DFT results

PBEsol run on Ca2BiCl (P3m1), lattice fixed to that of Ca2SbCl (remark: without LO-TO splitting) finished: top optical phonon = 243 cm-1
PBEsol run on NiZnTi2O6 (R3), -1% [1-100] uniaxial strain finished: mean transverse strain = 0.355 %
TPSS run on Ba2ScTaO6 (P4/mmm) finished: energy of formation = -3.22 eV/atom
PBEsol run on CdZnNb2S7 (C2) finished: shortest distance from S to its first shell of neighbours = 2.199 Å, longest distance from S to its first shell of neighbours = 2.594 Å
PBEsol run on SrCaTa2O6 (Imm2) finished: density of states within about 0.2 eV of the Fermi level = 0.274 states/eV per atom
PBEsol run on Ge2Si3 (C2/m), +1.2% biaxial strain parallel to (001) (remark: doubtful: the gap is so narrow that the bands may be inverted) finished: hole mass (harmonic mean over directions) = 0.160 m_e
PBE run on Hf2SiN4 (Cc) finished: hole mass (harmonic mean over directions) = 2.041 m_e
MACE-MPA-0 (machine-learned potential) run on RuPdNi2Ge4 (Pm) finished: volume = 14.9 Å³/atom
CHGNet 0.3.0 (machine-learned potential) run on Pt3TeO6 (R3) (remark: doubtful: it relaxed to a cell whose proportions differ from the given one's by over 8%) finished: lowest optical phonon at the zone centre (negative if imaginary) = 85.30 cm⁻¹
PBE run on TiSiC2 (P3m1), lattice fixed to that of HfSiC2 finished: mean distance to the nearest neighbour = 2.024 Å, mean distance from the Ti site to its 4 nearest neighbours = 2.092 Å
PET-OMat-S (machine-learned potential) run on forsterite (Mg2SiO4) (Pnma), -1.5% uniaxial strain along [100] finished: energy relative to the unstrained cell = 1.216 meV/atom, uniaxial stress, positive in tension = -2.410 GPa
PBEsol run on ZrTiMo4N6 (P-3m1) finished: energy of formation = -0.93 eV/atom
LDA run on Sc3Ga2Al3N8 (Pm) (remark: doubtful: it includes the strain energy of another functional's geometry) finished: energy of formation = -1.57 eV/atom
PBE+SOC run on RbLiH2 (P4/mmm) finished: theoretical smallest direct gap = 1.996 eV
rSCAN run on MnTiO3-I, -4.5% biaxial strain parallel to (0001) finished: theoretical band gap = 1.60 eV
PBE run on TiY2Ge2 (P4/mbm) finished: density of states within about 0.2 eV of the Fermi level = 0.827 states/eV per atom, spin polarisation near the Fermi level = 33.61 %, largest spin moment on one atom = 0.875 μB
SevenNet-l3i5 (machine-learned potential) run on Pd2GeAl (C222) finished: lowest optical phonon at the zone centre (negative if imaginary) = -67.98 cm⁻¹
EAM (force field) run on PdPb2 (I4/mcm) (remark: doubtful: it relaxed to a cell whose proportions differ from the given one's by over 8%) finished: volume = 25.1 Å³/atom; vs expt.: volume 22.95 Å³/atom (diffraction)
HSE06 run on LuYSi2O7 (C2/c) finished: theoretical smallest direct gap = 6.553 eV
PBEsol run on YSc2AlN4 (Cm), -0.75% biaxial strain in the (100) plane finished: volume = 11.3 Å³/atom
r2SCAN run on CaFe2Sb3O8 (Ama2) finished: largest spin moment on one atom = 4.030 μB
PET-MAD-S 1.6 (machine-learned potential) run on WMo3 (P2/m) (remark: without LO-TO splitting) finished: top optical phonon = 221 cm-1
PBEsol run on MnS2 (Pnma), +1.6% biaxial strain parallel to (001) finished: longest distance from S to its first shell of neighbours = 2.324 Å, strain normal to the (001) plane = -1.448 %
Stillinger-Weber (force field) run on Zn4TeSSe2 (P3m1), +2% biaxial strain in the (0001) plane finished: energy relative to the unstrained cell = 10.14 meV/atom, mean in-plane stress, positive in tension = 3.302 GPa